Computed values

At the MACE-MPA-0+D3(BJ) (machine-learned potential) level, Hf2SiGeO8 (I-4) shows a compression modulus of 234 GPa.
According to HSE06, GeSi₆ (No. 160) (under biaxial strain of +2% in the (0001) plane) has a calculated minimum direct band gap of 1.494 eV.
At the PBE level, Y₂FeAl₃ (No. 166) shows a formation enthalpy of -0.42 eV per atom.
At the GW (G0W0@PBEsol) level, rutile GeO₂ (No. 136) (under uniaxial strain of +1.6% in the [100] direction) shows a calculated minimum direct band gap of 3.633 eV. Measurements on unstrained GeO2 (rutile, P42/mnm) find a band gap of 4.68 eV (10 K, optical absorption).
At the PBE level, PtPdSi (No. 189) (under biaxial strain of -0.5% in the (0001) plane) shows a density of states within about 0.2 eV of the Fermi energy of 0.191 states/eV per atom, an E_strained − E_unstrained of 0.431 meV per atom and a ⟨σ_∥⟩ (tension positive) of -0.998 GPa.
According to r2SCAN, CaZn₂Sb₂ (No. 164) (at 1 GPa) has a calculated minimum direct band gap of 0.152 eV. When CaZn2Sb2 (P-3m1) at ambient pressure is measured, the band gap is 0.26 eV (polycrystal, thermal gap from the Seebeck maximum).
At the PBE level, InGaN₂ (No. 156) (+4.5% shear, axes [112̄0] and [11̄00]) (remark: doubtful: the gap is so narrow that the bands may be crossed or inverted) shows a calculated minimum direct band gap of 0.042 eV. When In0.5Ga0.5N (alloy, wurtzite, P63mc) is measured, the band gap is 1.75 eV (film, 295 K, optical absorption).
According to PBE, Y₂GeSiO₇ (No. 8) has a Voigt–Reuss–Hill shear modulus of 52.16 GPa, a VRH Young's modulus of 137.8 GPa, a Poisson's ratio from the Hill-averaged bulk and shear moduli of 0.321, a polycrystalline longitudinal sound velocity of 6.827 km/s and a transverse acoustic velocity v_T in polycrystalline form of 3.507 km/s.